compound & space group & case & method & result & experimental value \\
\hline
1T-TaSe2 & - & (0001) in-plane biaxial strain of -1% & PBE+D3(BJ) & cell parameter a 3.406 Å; cell length c 6.182 Å; crystal density 9.062 g/cm^3; mean NN distance 2.590 Å; minimum distance from Ta to its nearest neighbors 2.590 Å; distance from Ta to its farthest first-shell neighbor 2.590 Å & unstrained TaSe2 (1T, P-3m1): a = 3.477, c = 6.263 Å, density = 8.569 g/cm³ \\
Pb2AsI & Amm2 & at 2 GPa & rev-vdW-DF2 & cell parameter a 4.515 Å; b lattice parameter 4.436 Å; cell length c 12.34 Å; crystal density 8.284 g/cm^3; mean NN distance 2.934 Å; minimum distance from Pb to its nearest neighbors 2.687 Å & - \\
LaAl2Ge2 & P-3m1 & (0001) in-plane biaxial strain of +1.5% & DFT-PBEsol & cell parameter a 4.338 Å; cell length c 6.858 Å; crystal density 5.024 g/cm^3; mean NN distance 2.669 Å; minimum distance from Al to its nearest neighbors 2.559 Å; distance from Al to its farthest first-shell neighbor 2.580 Å & unstrained LaAl2Ge2 (P-3m1): a = 4.297, c = 7.013 Å (powder, X-ray diffraction) \\
Ti2Nb2VN5 & R3m & (0001) in-plane biaxial strain of +1% & DFT (LDA) & cell parameter a 3.007 Å; cell length c 36.55 Å; crystal density 7.005 g/cm^3; mean NN distance 2.101 Å; minimum distance from V to its nearest neighbors 2.057 Å; distance from V to its farthest first-shell neighbor 2.082 Å & - \\
Mo2NbCN2 & Pm & (001) in-plane biaxial strain of -1.2% & DFT-PBEsol & cell parameter a 4.997 Å; b lattice parameter 2.819 Å; cell length c 5.216 Å; crystal density 8.345 g/cm^3; mean NN distance 2.026 Å; minimum distance from N to its nearest neighbors 1.976 Å & - \\
InGa3N2As2 & Pm & +0.5% uniaxial strain along [010] & DFT-PBE & cell parameter a 6.164 Å; b lattice parameter 3.726 Å; cell length c 6.448 Å; crystal density 5.627 g/cm^3; mean NN distance 2.126 Å; minimum distance from In to its nearest neighbors 2.295 Å & - \\
MgCd2Zn2O5 & R3m & - & DFT-PBE & cell parameter a 3.388 Å; cell length c 42.52 Å; crystal density 5.422 g/cm^3; mean NN distance 2.032 Å & - \\
AsTe & Fm-3m & (111) in-plane biaxial strain of +1% & DFT-PBEsol & cell parameter a 5.847 Å; crystal density 6.733 g/cm^3; mean NN distance 2.923 Å; minimum distance from As to its nearest neighbors 2.923 Å; distance from As to its farthest first-shell neighbor 2.923 Å; strain perpendicular to the (111) plane -1.489 % & - \\
Pt2PdNiSi4 & Pm & (100) in-plane biaxial strain of +1% & DFT-PBEsol & cell parameter a 5.392 Å; b lattice parameter 3.559 Å; cell length c 5.930 Å; crystal density 9.742 g/cm^3; mean NN distance 2.378 Å; minimum distance from Si to its nearest neighbors 2.347 Å & - \\
AlAsO4 & P3121 & (0001) in-plane biaxial strain of +3% & DFT-PBEsol & cell parameter a 5.201 Å; cell length c 11.19 Å; crystal density 3.151 g/cm^3; mean NN distance 1.707 Å; minimum distance from Al to its nearest neighbors 1.759 Å; distance from Al to its farthest first-shell neighbor 1.761 Å & unstrained AlAsO4 (trigonal, P3121): density = 3.359 g/cm³; unstrained AlAsO4 (α-quartz structure, P3121): a = 5.022, c = 11.215 Å (173 K, diffraction) \\
Ag2NiSn & Pmmn & - & DFT-PBEsol & cell parameter a 4.545 Å; b lattice parameter 5.504 Å; cell length c 5.161 Å; crystal density 10.11 g/cm^3; mean NN distance 2.716 Å & - \\
double perovskite LiLa2TaO6 & - & (001) in-plane biaxial strain of -1% & DFT-PBEsol & cell parameter a 5.529 Å; b lattice parameter 5.701 Å; cell length c 9.677 Å; crystal density 7.416 g/cm^3; mean NN distance 2.075 Å; minimum distance from O to its nearest neighbors 1.981 Å & LiLa2TaO6 (P21/c): a = 5.621, b = 5.776 Å (powder X-ray diffraction, on the paper's own axes) \\
NbS2 & - & 2D slab & DFT-PBEsol & cell parameter a 3.300 Å; mean NN distance 2.460 Å; height difference Δz between the highest and lowest atoms 3.114 Å; minimum distance from S to its nearest neighbors 2.460 Å; distance from S to its farthest first-shell neighbor 2.460 Å & - \\
Ti2MoN3 & Immm & at p = 12 GPa & DFT-r2SCAN & cell parameter a 2.948 Å; b lattice parameter 4.216 Å; cell length c 9.044 Å; crystal density 6.906 g/cm^3; mean NN distance 2.077 Å; minimum distance from Ti to its nearest neighbors 2.056 Å & - \\
Hf2TiSiO8 & I-4m2 & uniaxially strained by +1.2% along [110] & DFT-PBEsol & cell parameter a 6.664 Å; cell length c 6.134 Å; crystal density 6.840 g/cm^3; mean NN distance 1.778 Å; distance from Hf to its farthest first-shell neighbor 2.328 Å; mean transverse normal strain -0.441 % & - \\
OsRuB4 & Pmm2 & (001) in-plane biaxial strain of -1% & DFT-PBEsol & cell parameter a 2.828 Å; b lattice parameter 4.602 Å; cell length c 4.057 Å; crystal density 10.52 g/cm^3; mean NN distance 1.916 Å; minimum distance from Ru to its nearest neighbors 2.162 Å & - \\
CuFeOTe & P4/nmm & (001) in-plane biaxial strain of -1.2% & rev-vdW-DF2 & cell parameter a 3.832 Å; cell length c 9.577 Å; crystal density 6.209 g/cm^3; mean NN distance 2.278 Å; minimum distance from Cu to its nearest neighbors 2.621 Å; distance from Cu to its farthest first-shell neighbor 2.710 Å & - \\
PbZnSe2 & R3m & at p = 1.5 GPa & DFT-PBEsol & cell parameter a 4.008 Å; cell length c 24.17 Å; crystal density 6.380 g/cm^3; mean NN distance 2.535 Å; minimum distance from Pb to its nearest neighbors 2.800 Å; distance from Pb to its farthest first-shell neighbor 2.800 Å & - \\
HfZrS4 & P-3m1 & (0001) in-plane biaxial strain of +2.4% & PBE+D3(BJ) & cell parameter a 3.703 Å; cell length c 22.71 Å; crystal density 4.900 g/cm^3; mean NN distance 2.565 Å; minimum distance from Zr to its nearest neighbors 2.571 Å; distance from Zr to its farthest first-shell neighbor 2.571 Å & - \\
Ca2GaSn & Amm2 & - & DFT-PBEsol & cell parameter a 4.313 Å; b lattice parameter 4.533 Å; cell length c 11.27 Å; crystal density 4.048 g/cm^3; mean NN distance 2.968 Å & - \\
Eu2Fe4P3As & Amm2 & - & PBE+U & cell parameter a 5.440 Å; b lattice parameter 5.438 Å; cell length c 11.13 Å & - \\
YScSi2O7 & C2 & (100) in-plane biaxial strain of +1.6% & DFT-PBEsol & cell parameter a 6.622 Å; b lattice parameter 8.809 Å; cell length c 4.779 Å; crystal density 3.684 g/cm^3; mean NN distance 1.743 Å; minimum distance from Si to its nearest neighbors 1.647 Å & - \\
orthorhombic GeSe & - & (100) in-plane biaxial strain of -3% & rev-vdW-DF2 & cell parameter a 11.16 Å; b lattice parameter 3.781 Å; cell length c 4.241 Å; crystal density 5.626 g/cm^3; mean NN distance 2.584 Å; minimum distance from Ge to its nearest neighbors 2.584 Å & GeSe (orthorhombic alpha-GeSe, Pnma): a = 10.833, b = 3.836, c = 4.395 Å (single crystal, 250.7 K, Pnma setting, single-crystal XRD, on the paper's own axes); unstrained GeSe (orthorhombic, Pnma): density = 5.6 g/cm³ (298 K) \\
MnGeO3 ilmenite & - & - & DFT-r2SCAN & cell parameter a 5.017 Å; cell length c 14.37 Å; crystal density 5.585 g/cm^3; mean NN distance 1.919 Å & a = 5.013 Å (ilmenite, high-pressure phase); MnGeO3 (orthopyroxene (enstatite type), Pbca): density = 4.777 g/cm³ (X-ray lattice constants) \\